Simulation summary

r2SCAN+rVV10 run on iron zirconium chloride (FeZrCl₆) in P3̄1c finished: density = 3.05 g/cm³, energy above competing phases = -11 meV/atom, cohesive energy = 4.14 eV/atom
r2SCAN run on ThFe3Ni2 in P6/mmm finished: density = 9.64 g/cm³, energy above competing phases = 90 meV/atom, cohesive energy = 4.99 eV/atom, states at Fermi level = 0.83 per eV per atom
PBE run on chromium thiophosphate in C2/m finished: volume = 24 Å³/atom; vs observed: CrPS4 (C2): volume 20.16 Å³/atom (diffraction)
r2SCAN run on cesium platinum fluoride (CsPtF₄) in P4/mmm finished: density = 5.98 g/cm³, energy above competing phases = 143 meV/atom, cohesive energy = 3.62 eV/atom, states at Fermi level = 0.10 per eV per atom